Simulation summary

compound  symmetry  system  method  remark  result  measured
NaCl-type NaI  -  -  DFT-PBEsol  -  ρ 3.813 g/cm^3; average distance from each atom to its closest neighbor 3.196 Å; unit cell dimension a 6.392 Å; average distance from the I site to its 6 nearest neighbors 3.196 Å  density 3.667 g/cm³ (cubic, 298 K), a = 6.5 Å
delafossite CuAlO2  R-3m  at 8 GPa  rigid-ion Morse (force field)  -  mean atomic volume 9.4 Å^3/atom  CuAlO2 (R-3m) at ambient pressure: volume 10.04 Å³/atom (diffraction)
omega-phase Ti  -  -  EAM (force field)  -  lowest q = 0 optical phonon frequency ν_opt (minus sign if imaginary) -91.59 1/cm  -
rutile-type MgH2  -  at 2.5 GPa  PBEsol on HSE06 bands with spin–orbit coupling  -  isotropic average of the electron mobility at T = 300 K 149.1 cm² V⁻¹ s⁻¹; μe in the basal plane at 300 K 144.8 cm² V⁻¹ s⁻¹; μn (∥ c, T = 300 K) 157.6 cm² V⁻¹ s⁻¹  -
hcp Re  P6_3/mmc  +1.5% biaxial strain in the (10-10) plane  DFT-PBE  -  density of states N(E) averaged over approximately EF ± 0.2 eV 0.820 states/eV per atom; E(ε) − E(0) 13.29 meV/atom; average in-plane normal stress (+ tensile, − compressive) 9.573 GPa  -
InAl2P2As  I-4m2  -  PBE+D3(BJ)  -  harmonic mean of the directional hole effective masses 0.249 m₀  -
La2PSe  P4/mmm  -  rSCAN  doubtful: it includes the strain energy of another functional's geometry  alloy formation enthalpy from the Fm-3m parent compounds LaSe and LaP -50.72 meV/atom  -
rock-salt LaSb  Fm-3m  -1% biaxial strain in the (001) plane  DFT-PBEsol  doubtful  electron-phonon resistivity at 300 K 34.9 micro-ohm cm  -
NaHF2  R-3m  at 4 GPa  DFT-PBEsol  -  C11 59.23 GPa; C12 37.21 GPa; C13 50.23 GPa; C33 139.2 GPa; C44 -2.48 GPa  -
CsAu  Pm-3m  +1.2% biaxial strain in the (110) plane  DFT-PBEsol  -  incompressibility 14 GPa  -
B2 PdCu  Pm-3m  +2% uniaxial strain along [110], other dimensions held  DFT-r2SCAN  -  average Fermi velocity 4.221 10⁵ m/s; direction-averaged ωp 5.883 eV; ρ0λ averaged over transport directions 10.17 10⁻¹⁶ Ω m²; E(ε) − E(0) 4.271 meV/atom; uniaxial stress σ (positive in tension) 5.094 GPa  -
rock-salt CaS  Fm-3m  at 2 GPa  DFT-PBEsol  -  mean κ_lat (T = 300 K) 34.77 W m⁻¹ K⁻¹; isotopically pure lattice thermal conductivity κ_pure at 300 K, averaged over x, y and z 37.57 W m⁻¹ K⁻¹  -
alpha-Zr  P63/mmc  +1% biaxial strain in the (0001) plane  DFT-PBEsol  -  density of states N(E) averaged over approximately EF ± 0.2 eV 0.999 states/eV per atom; average Fermi velocity 2.914 10⁵ m/s; direction-averaged ωp 4.103 eV; ab-plane unscreened plasma frequency 3.969 eV; ωp ∥ c 4.359 eV; ρ0λ averaged over transport directions 12.94 10⁻¹⁶ Ω m²  -
PtS  P42/mmc  -2.25% uniaxial strain along [001]  DFT-PBEsol  -  GH 31.15 GPa; VRH-averaged elastic modulus E 87.61 GPa; C11 222.4 GPa; C12 67.77 GPa; C13 145.8 GPa  -
BN  F-43m  -1.5% biaxial strain in the (001) plane  PBE+D3(BJ)  -  lowest q = 0 optical phonon frequency ν_opt (minus sign if imaginary) 1069 1/cm  -
zinc-blende GaAs  F-43m  +3% biaxial strain in the (001) plane  DFT-PBEsol  -  ρ 5.128 g/cm^3; average distance from each atom to its closest neighbor 2.479 Å; minimum distance from As to its nearest neighbors 2.479 Å; longest center-to-vertex distance in the As coordination polyhedron 2.479 Å  unstrained GaAs (F-43m): density 5.32 g/cm³ (semi-insulating)
γ-TiAl  P4/mmm  +1.5% biaxial strain in the (001) plane  PET-OMAD-S (machine-learned potential)  without LO-TO splitting  ω_max(Γ) 308 1/cm  -
PdS  P4_2/mmc  -  DFT-PBEsol  -  mean atomic volume 18.5 Å^3/atom  PdS (P42/m): volume 17.08 Å³/atom (diffraction)
LiCu3  Pm-3m  -  AM05  doubtful: it includes the strain energy of another functional's geometry  mixing enthalpy (reference states: Li and Cu, both in space group Fm-3m) 14.38 meV/atom  -
smithsonite (ZnCO3)  R-3c  at 2.5 GPa  DFT-PBEsol  -  GH 58.62 GPa; VRH-averaged elastic modulus E 154.8 GPa; C11 278.0 GPa; C12 127.1 GPa; C13 93.56 GPa  -
TiAgGa2  P-6m2  -  DFT-r2SCAN  -  electron-phonon resistivity at 300 K 35.2 micro-ohm cm  -
ordered AlAs0.75P0.25  P-43m  -  DFT-PBEsol  -  mean atomic volume 22.3 Å^3/atom  -
Al  -  +1% biaxial strain in the (110) plane  RPBE  -  density of states N(E) averaged over approximately EF ± 0.2 eV 0.412 states/eV per atom; average Fermi velocity 14.52 10⁵ m/s; direction-averaged ωp 12.45 eV; ρ0λ averaged over transport directions 5.064 10⁻¹⁶ Ω m²  unstrained Al (Fm-3m): plasma energy 14.98 eV, product of resistivity and mean free path 7.6 10⁻¹⁶ Ω m² (single crystal, by Fuchs' model, residual resistivity against thickness)
Ru  -  -  DFT-PBEsol  without LO-TO splitting  ω_max(Γ) 266 1/cm  -
CuAu-ordered In0.5Ga0.5P  -  -  DFT-PBEsol  -  ρ 4.522 g/cm^3; average distance from each atom to its closest neighbor 2.417 Å; average nearest-neighbor distance around In (CN = 4) 2.522 Å; average nearest-neighbor distance around Ga (CN = 4) 2.382 Å  -
ordered Mg0.5Hg0.5S  P-4m2  +2% biaxial strain in the (001) plane  DFT (LDA)  -  calculated smallest direct gap 1.054 eV  -
MgSe  Cmc21  -  DFT-PBEsol  -  unit cell dimension a 4.223 Å; b 7.304 Å; lattice constant c 6.780 Å; ρ 3.280 g/cm^3; average distance from each atom to its closest neighbor 2.569 Å; average nearest-neighbor distance around Se (CN = 4) 2.571 Å  MgSe (rock salt, Fm-3m): density 4.21 g/cm³
B1 PbSe  -  -  DFT-PBEsol  -  ρ 8.357 g/cm^3; average distance from each atom to its closest neighbor 3.052 Å; unit cell dimension a 6.104 Å; average distance from the Pb site to its 6 nearest neighbors 3.052 Å  density 8.274 g/cm³ (NaCl type, 300 K), a = 6.124 Å (halite, 298 K)
CsCl-type CoAl  -  +1.5% uniaxial strain along [110]  BLYP  without LO-TO splitting  ω_max(Γ) 299 1/cm  -
InP  -  +1% biaxial strain in the (111) plane  DFT-PBEsol  -  harmonic mean of the directional hole effective masses 0.100 m₀; E(ε) − E(0) 2.142 meV/atom; average in-plane normal stress (+ tensile, − compressive) 1.357 GPa  unstrained InP (sphalerite, F-43m): hole mass 0.4 m_e
β-cristobalite-type GeO2  I-42d  -  DFT (LDA)  -  calculated smallest direct gap 3.935 eV  GeO2 (rutile, P42/mnm): band gap 4.68 eV (10 K, optical absorption)
ordered AlAs0.25P0.75  P-43m  -  DFT-PBEsol  doubtful  total (electronic + ionic) dielectric constant 10.8  -